Relaxed structures from a DFT study of interstitial Au in Sb2Te3 (R-3m)

They can include metastable forms and reference structures, such as a clean host or a free molecule. Learned potentials proposed many of the starting structures, and made any amorphous part.

A periodic cell (AuSb38Te57, charge +1), relaxed in r2SCAN+rVV10:
96
Lattice="-4.2864 9.8991 -10.3073 -15.0026 3.7122 0 -4.2864 12.3739 10.3073" pbc="T T T"
Te -19.257 13.604 -10.284
Sb -17.129 12.39 -8.303
Sb -12.868 12.391 -8.308
Sb -8.577 12.371 -8.301
Te -4.296 7.446 -6.581
Te -10.741 11.144 -6.628
Te -6.43 11.134 -6.607
Te -14.998 11.154 -6.589
Te -8.581 14.846 -6.613
Te -17.125 14.852 -6.605
Te -12.86 14.858 -6.612
Au -7.491 7.828 -4.264
Te -6.322 5.551 -3.875
Te -10.706 6.147 -3.695
Te -12.868 9.882 -3.687
Te -8.697 10.114 -3.676
Te -15.002 13.606 -3.684
Te -17.144 17.338 -3.676
Te -12.869 17.329 -3.685
Te -8.578 17.335 -3.676
Te -17.145 9.898 -3.65
Te -4.29 9.958 -3.641
Te -10.7 13.638 -3.645
Te -6.437 13.657 -3.629
Sb -8.565 4.849 -1.995
Sb -12.835 4.962 -1.997
Sb -14.994 8.659 -1.974
Sb -10.732 8.659 -1.967
Sb -17.142 12.389 -1.961
Sb -12.86 12.351 -2.004
Sb -15.012 16.081 -1.981
Sb -10.741 16.128 -1.991
Sb -6.409 16.134 -1.976
Sb -19.268 16.151 -1.953
Sb -17.146 19.801 -1.961
Sb -12.858 19.797 -1.969
Sb -8.574 19.8 -1.962
Sb -4.192 4.92 -1.863
Sb -6.449 8.855 -1.913
Sb -8.567 12.579 -1.798
Te -10.725 3.701 0
Te -6.431 3.696 0.018
Te -2.108 3.689 0.034
Te -12.857 7.404 -0.006
Te -8.565 7.409 -0.016
Te -4.298 7.44 0.003
Te -15.009 11.125 -0.003
Te -10.723 11.083 -0.03
Te -12.871 14.811 -0.013
Te -17.149 14.854 0.013
Te -8.575 14.892 0.027
Te -19.297 18.587 0.036
Te -15.015 18.552 0.001
Te -10.714 18.558 0.018
Te -17.176 22.273 0.033
Te -12.857 22.266 0.013
Te -6.42 11.216 0.059
Te -21.457 22.269 0.054
Sb -10.722 13.549 1.946
Sb -12.869 17.214 1.91
Sb -15.096 21.079 1.922
Sb -10.699 21.06 1.948
Sb -14.981 6.176 2.025
Sb -10.698 6.2 1.973
Sb -6.438 6.181 1.983
Sb -17.166 9.892 1.98
Sb -12.877 9.881 1.981
Sb -8.578 9.869 1.98
Sb -4.28 9.899 2.024
Sb -15.02 13.589 1.98
Sb -17.149 17.326 1.989
Sb -19.312 21.05 2.032
Sb -6.433 13.645 2.071
Sb -8.57 17.386 2.063
Te -10.735 15.958 3.624
Te -12.884 19.757 3.559
Te -15.01 8.656 3.696
Te -10.72 8.655 3.682
Te -6.438 8.656 3.692
Te -12.864 12.345 3.668
Te -17.155 12.357 3.696
Te -8.592 12.355 3.69
Te -19.29 16.087 3.715
Te -15.003 16.057 3.674
Te -17.159 19.804 3.694
Te -6.448 16.121 3.766
Te -15.003 11.136 6.625
Te -10.714 11.122 6.639
Te -6.421 11.125 6.637
Te -17.15 14.832 6.624
Te -19.283 18.552 6.624
Te -12.902 14.754 6.658
Te -8.534 14.808 6.687
Sb -15.054 13.606 8.335
Sb -6.393 13.585 8.348
Sb -10.697 13.583 8.352

A periodic cell (AuSb20Te30, charge +1), relaxed in r2SCAN+rVV10:
51
Lattice="10.7161 -3.7122 0 -4.2864 2.4748 -10.3073 0 14.8487 0" pbc="T T T"
Te 6.426 -1.133 -10.26
Te -0.025 2.439 -10.304
Te 4.269 2.508 -10.25
Te -2.161 6.199 -10.269
Te 2.154 6.181 -10.303
Te 6.405 6.182 -10.289
Te 0.008 9.909 -10.285
Te 4.279 9.898 -10.283
Te -2.145 13.603 -10.29
Sb 0.017 4.928 -8.375
Sb -2.136 8.622 -8.364
Sb 6.353 8.689 -8.362
Sb 4.248 12.369 -8.36
Sb 2.153 1.24 -8.301
Sb 4.274 4.966 -8.283
Sb 2.164 8.644 -8.326
Sb 6.423 1.29 -8.244
Sb 0.005 12.358 -8.246
Sb -2.133 16.106 -8.248
Te -0.023 7.326 -6.691
Te 6.31 11.175 -6.676
Te 4.249 0.016 -6.605
Te -2.154 3.721 -6.605
Te 2.112 3.726 -6.613
Te 6.413 3.771 -6.587
Te 4.235 7.464 -6.603
Te -2.177 11.143 -6.589
Te 2.109 11.155 -6.607
Te -0.037 14.861 -6.579
Au -1.013 11.727 -3.996
Te 0.096 9.361 -3.925
Te 8.244 10.187 -3.821
Te 6.423 -1.219 -3.658
Te 4.298 2.474 -3.67
Te 6.433 6.162 -3.682
Te 4.231 9.888 -3.66
Te 8.536 2.396 -3.643
Te 0.006 2.486 -3.64
Te 2.176 6.144 -3.645
Te 2.143 13.638 -3.593
Sb 2.168 1.292 -1.963
Sb 8.597 4.872 -2.023
Sb 4.32 4.961 -1.972
Sb 6.37 8.735 -2.026
Sb 8.55 -2.361 -1.874
Sb 6.384 1.247 -1.938
Sb 0.008 4.954 -1.947
Sb 2.177 8.606 -1.903
Sb 4.312 12.416 -1.945
Sb 0.168 12.522 -1.671
Te 6.38 11.146 -0.017

A periodic cell (AuSb38Te57, charge +1), relaxed in r2SCAN+rVV10:
96
Lattice="-4.2864 9.8991 -10.3073 -15.0026 3.7122 0 -4.2864 12.3739 10.3073" pbc="T T T"
Sb -17.155 12.316 -8.367
Sb -12.873 12.399 -8.313
Sb -8.586 12.387 -8.3
Te -15.024 11.029 -6.691
Te -17.158 14.836 -6.652
Te -4.292 7.407 -6.634
Te -6.447 11.142 -6.622
Te -10.741 11.165 -6.573
Te -12.869 14.853 -6.609
Te -8.58 14.864 -6.622
Au -16.016 15.468 -4.03
Te -14.927 13.103 -3.888
Te -17.502 17.615 -3.877
Te -10.716 6.177 -3.681
Te -6.441 6.174 -3.69
Te -17.185 9.823 -3.67
Te -12.837 9.859 -3.651
Te -8.589 9.894 -3.691
Te -4.299 9.877 -3.725
Te -10.71 13.613 -3.672
Te -6.491 13.605 -3.687
Te -8.554 17.335 -3.696
Te -12.827 17.358 -3.615
Sb -8.571 4.948 -1.975
Sb -4.327 4.945 -1.983
Sb -12.861 4.956 -1.98
Sb -14.988 8.639 -1.962
Sb -10.69 8.636 -1.969
Sb -6.416 8.675 -2.002
Sb -17.149 12.3 -2.036
Sb -8.583 12.362 -1.974
Sb -19.331 16.116 -2.035
Sb -10.655 16.112 -1.983
Sb -6.433 16.079 -1.981
Sb -8.567 19.812 -1.983
Sb -12.815 19.867 -1.976
Sb -12.782 12.326 -1.926
Sb -17.142 19.901 -1.923
Sb -14.811 16.212 -1.692
Te -10.722 3.719 0.014
Te -6.452 3.707 0.028
Te -2.169 3.704 0.015
Te -12.868 7.42 0.006
Te -8.566 7.423 0.012
Te -4.322 7.431 -0.038
Te -15.017 11.136 -0.011
Te -10.71 11.12 0.029
Te -6.437 11.124 -0.017
Te -17.138 14.846 -0.018
Te -12.807 14.832 0.01
Te -8.577 14.833 0.005
Te -19.297 18.513 -0.043
Te -14.991 18.639 0.027
Te -10.718 18.568 0.005
Te -21.45 22.26 -0.006
Te -17.142 22.29 0.012
Te -12.87 22.293 0.018
Te -8.586 22.269 -0.003
Sb -15.058 6.211 1.941
Sb -17.173 9.915 1.936
Sb -19.291 20.993 1.936
Sb -10.708 6.201 1.988
Sb -6.427 6.19 1.978
Sb -12.876 9.903 1.978
Sb -8.551 9.869 1.991
Sb -4.275 9.908 1.954
Sb -15.034 13.607 1.97
Sb -6.427 13.601 1.958
Sb -17.154 17.294 1.968
Sb -12.842 17.337 2.042
Sb -8.579 17.311 1.974
Sb -10.712 21.042 1.98
Sb -10.685 13.57 2.054
Sb -15.011 21.089 2.067
Te -15.091 8.702 3.624
Te -10.731 8.668 3.689
Te -6.416 8.663 3.68
Te -17.157 12.381 3.666
Te -12.879 12.367 3.691
Te -8.555 12.358 3.705
Te -19.289 16.08 3.667
Te -15.018 16.08 3.681
Te -10.723 16.079 3.705
Te -6.433 16.063 3.659
Te -17.166 19.787 3.678
Te -12.859 19.803 3.714
Te -10.713 11.164 6.637
Te -6.416 11.16 6.612
Te -8.578 14.846 6.62
Te -17.147 14.857 6.622
Te -12.867 14.856 6.629
Te -19.289 18.552 6.627
Te -15.011 11.175 6.651
Sb -15.007 13.648 8.335
Sb -10.705 13.633 8.329
Sb -6.433 13.621 8.331

A periodic cell (AuSb20Te30, charge -1), relaxed in r2SCAN+rVV10 with forces of up to 0.13 eV/Å left:
51
Lattice="10.7161 -3.7122 0 -4.2864 2.4748 -10.3073 0 14.8487 0" pbc="T T T"
Te 0.038 2.503 -10.29
Te 4.276 2.514 -10.297
Te 6.4 13.563 -10.298
Te 2.123 6.212 -10.228
Te 2.12 13.795 -10.178
Sb -2.143 8.679 -8.459
Sb 6.449 1.175 -8.357
Sb 4.212 5.009 -8.376
Sb 4.294 12.339 -8.356
Sb -2.133 16.069 -8.375
Sb 0.043 4.991 -8.291
Sb 6.411 8.643 -8.304
Sb 2.093 8.651 -8.315
Sb 0.012 12.363 -8.329
Sb 2.15 1.275 -8.223
Te -2.156 3.627 -6.666
Te 6.425 3.736 -6.716
Te -2.186 11.123 -6.672
Te 4.267 -0.043 -6.631
Te 2.118 3.853 -6.553
Te -0.074 7.496 -6.624
Te 4.239 7.459 -6.628
Te 2.109 11.203 -6.599
Te 6.41 11.159 -6.648
Te -0.034 14.865 -6.608
Te 8.796 1.946 -3.91
Au 6.603 3.741 -3.879
Te 4.182 2.217 -3.802
Te 2.184 6.156 -3.705
Te -0.049 9.847 -3.711
Te 4.298 9.949 -3.651
Te 6.427 -1.293 -3.639
Te 0.071 2.42 -3.599
Te 6.415 6.638 -3.586
Te 8.565 9.949 -3.637
Te 2.114 13.56 -3.636
Sb 4.377 4.917 -2.166
Sb 8.368 5.077 -2.103
Sb 6.482 1.187 -2.05
Sb 2.127 8.668 -1.98
Sb -0.056 12.304 -1.983
Sb 8.599 -2.41 -1.944
Sb 2.107 1.157 -1.896
Sb 0.062 4.928 -1.887
Sb 4.219 12.422 -1.929
Sb 6.422 8.937 -1.817
Te 2.217 3.697 -0.021
Te 10.669 3.748 -0.016
Te 4.287 7.414 -0.043
Te 8.52 7.422 -0.018
Te 2.118 11.089 -0.034

A periodic cell (AuSb20Te30, charge +1), relaxed in HSE06:
51
Lattice="10.7161 -3.7122 0 -4.2864 2.4748 -10.3073 0 14.8487 0" pbc="T T T"
Sb 6.459 8.675 -8.485
Sb 4.291 4.922 -8.374
Sb 0.039 12.42 -8.385
Sb 4.289 12.399 -8.362
Sb -2.101 16.134 -8.387
Sb 6.429 1.215 -8.347
Sb 2.152 1.266 -8.309
Sb 0.007 4.975 -8.342
Sb -2.183 8.595 -8.338
Sb 2.125 8.71 -8.35
Te 4.277 0.022 -6.663
Te -2.156 3.737 -6.671
Te 2.136 3.744 -6.669
Te 6.403 3.717 -6.667
Te 4.282 7.433 -6.695
Te -0.032 7.458 -6.67
Te -2.166 11.176 -6.719
Te 2.128 11.168 -6.68
Te 6.434 11.187 -6.722
Te -0.006 14.88 -6.684
Au 6.429 8.678 -5.162
Te 6.457 -1.204 -3.656
Te 0.009 2.477 -3.659
Te 4.303 2.488 -3.654
Te 8.583 2.487 -3.668
Te 0.018 9.908 -3.651
Te 2.176 13.621 -3.655
Te 2.153 6.192 -3.647
Te 6.428 6.168 -3.607
Te 4.31 9.898 -3.607
Te 8.577 9.928 -3.632
Sb 8.568 -2.407 -1.951
Sb 2.137 1.253 -1.979
Sb 6.431 1.298 -1.975
Sb -0.008 4.961 -2.018
Sb 8.577 4.959 -1.971
Sb 0.021 12.367 -1.978
Sb 4.326 12.482 -1.985
Sb 4.244 4.938 -1.939
Sb 2.103 8.65 -1.946
Sb 6.403 8.686 -1.844
Te 0.008 0.018 -0.007
Te 4.297 0.036 -0.015
Te 8.573 0.018 -0.009
Te 2.136 3.716 -0.001
Te 6.426 3.734 -0.013
Te -0.004 7.43 -0.017
Te 8.574 7.442 -0.012
Te 4.288 7.45 -0.002
Te 2.144 11.149 -0.018
Te 6.434 11.17 -0.001

A periodic cell (AuSb20Te30, charge -1), relaxed in HSE06 with forces of up to 0.11 eV/Å left:
51
Lattice="10.7161 -3.7122 0 -4.2864 2.4748 -10.3073 0 14.8487 0" pbc="T T T"
Te -2.161 6.222 -10.257
Te 4.308 9.908 -10.261
Te 6.468 -1.222 -10.199
Te -0.061 2.446 -10.184
Te 4.294 2.452 -10.224
Te 6.418 6.166 -10.225
Te 2.172 6.271 -10.243
Te 0.007 9.972 -10.186
Te -2.112 13.627 -10.187
Te 2.139 13.604 -10.217
Sb 2.09 1.227 -8.258
Sb 6.354 1.269 -8.285
Sb -0.039 4.888 -8.326
Sb 4.278 4.977 -8.262
Sb 2.131 8.634 -8.257
Sb -2.119 8.685 -8.268
Sb 6.457 8.694 -8.308
Sb 4.276 12.342 -8.271
Sb 0.031 12.393 -8.209
Sb -2.122 16.139 -8.224
Te 2.046 3.738 -6.662
Te 4.282 0.052 -6.593
Te 6.399 3.742 -6.596
Te -2.138 3.773 -6.575
Te 0.012 7.439 -6.639
Te 4.255 7.408 -6.618
Te 6.372 11.058 -6.625
Te -2.151 11.163 -6.587
Te 2.159 11.181 -6.564
Te -0.012 14.9 -6.541
Te 6.516 -1.8 -3.769
Te 8.916 2.634 -3.771
Te 3.851 2.845 -3.762
Sb 6.362 1.183 -3.691
Te -0.045 2.461 -3.562
Te 6.452 6.197 -3.559
Te 0.077 9.961 -3.564
Te 2.205 13.618 -3.575
Te 2.13 6.246 -3.515
Te 4.282 9.887 -3.518
Te 8.654 9.863 -3.538
Sb 2.1 1.317 -1.929
Sb 8.598 4.975 -1.91
Sb 2.126 8.704 -1.868
Sb 6.462 8.668 -1.885
Sb 0.045 12.398 -1.87
Sb 4.309 12.36 -1.886
Sb 8.587 -2.506 -1.829
Sb -0.017 4.979 -1.842
Sb 4.238 5.018 -1.842
Au 6.353 1.276 -1.075

A periodic cell (AuSb20Te30, charge +1), relaxed in DD-RSH-CAM:
51
Lattice="10.7161 -3.7122 0 -4.2864 2.4748 -10.3073 0 14.8487 0" pbc="T T T"
Sb 6.458 8.676 -8.482
Sb 4.288 4.915 -8.372
Sb 0.046 12.424 -8.383
Sb 4.281 12.407 -8.36
Sb -2.096 16.14 -8.385
Sb 6.428 1.217 -8.339
Sb 2.151 1.267 -8.302
Sb 0.007 4.977 -8.335
Sb -2.18 8.591 -8.338
Sb 2.116 8.712 -8.349
Te 4.266 7.424 -6.689
Te -2.15 11.166 -6.713
Te 6.434 11.206 -6.712
Te -0.01 14.881 -6.651
Te 4.276 0.025 -6.63
Te -2.156 3.739 -6.639
Te 2.133 3.746 -6.636
Te 6.402 3.719 -6.637
Te -0.034 7.459 -6.637
Te 2.127 11.168 -6.649
Au 6.429 8.678 -5.162
Te 6.458 -1.206 -3.686
Te 0.011 2.474 -3.692
Te 4.303 2.486 -3.686
Te 8.584 2.484 -3.701
Te 2.157 6.191 -3.68
Te 0.02 9.908 -3.683
Te 2.179 13.62 -3.687
Te 6.429 6.15 -3.617
Te 4.294 9.908 -3.613
Te 8.593 9.937 -3.639
Sb 8.571 -2.401 -1.953
Sb 2.138 1.251 -1.987
Sb 6.431 1.296 -1.983
Sb -0.007 4.959 -2.026
Sb 8.585 4.952 -1.973
Sb 0.03 12.366 -1.979
Sb 4.323 12.486 -1.984
Sb 4.239 4.933 -1.941
Sb 2.096 8.647 -1.948
Sb 6.403 8.685 -1.847
Te 0.007 0.018 -0.007
Te 4.301 0.042 -0.014
Te 8.573 0.018 -0.009
Te 2.132 3.709 -0.003
Te 6.426 3.734 -0.013
Te -0.005 7.423 -0.014
Te 4.28 7.449 -0.002
Te 8.575 7.442 -0.012
Te 2.151 11.149 -0.017
Te 6.436 11.177 -0.004

A periodic cell (AuSb20Te30, charge -1), relaxed in DD-RSH-CAM:
51
Lattice="10.7161 -3.7122 0 -4.2864 2.4748 -10.3073 0 14.8487 0" pbc="T T T"
Te -2.161 6.22 -10.258
Te 4.305 9.905 -10.263
Te 6.467 -1.226 -10.199
Te -0.067 2.445 -10.185
Te 4.3 2.452 -10.218
Te 6.421 6.168 -10.225
Te 2.172 6.281 -10.236
Te 0.007 9.975 -10.185
Te -2.112 13.625 -10.189
Te 2.139 13.602 -10.219
Sb 2.09 1.224 -8.251
Sb 6.363 1.267 -8.276
Sb -0.048 4.894 -8.323
Sb 4.28 4.977 -8.254
Sb 2.136 8.649 -8.251
Sb -2.121 8.684 -8.26
Sb 6.452 8.685 -8.305
Sb 4.275 12.344 -8.265
Sb 0.029 12.396 -8.2
Sb -2.127 16.136 -8.215
Te 4.284 0.054 -6.561
Te 2.037 3.742 -6.64
Te 6.4 3.739 -6.562
Te 0.018 7.443 -6.616
Te 4.252 7.411 -6.585
Te 6.369 11.05 -6.603
Te -2.156 11.163 -6.555
Te -2.143 3.77 -6.543
Te 2.158 11.187 -6.53
Te -0.018 14.9 -6.507
Te 6.523 -1.806 -3.795
Te 8.915 2.623 -3.782
Te 3.853 2.85 -3.776
Sb 6.353 1.178 -3.737
Te -0.046 2.464 -3.594
Te 6.454 6.196 -3.595
Te 8.656 9.867 -3.569
Te 0.078 9.961 -3.598
Te 2.205 13.612 -3.612
Te 2.135 6.243 -3.545
Te 4.284 9.888 -3.547
Sb 2.097 1.308 -1.932
Sb 8.601 4.979 -1.915
Sb 2.126 8.704 -1.874
Sb 6.462 8.667 -1.893
Sb 0.046 12.396 -1.876
Sb 4.306 12.361 -1.888
Sb 8.593 -2.509 -1.828
Sb -0.01 4.974 -1.845
Sb 4.244 5.029 -1.839
Au 6.355 1.279 -1.097
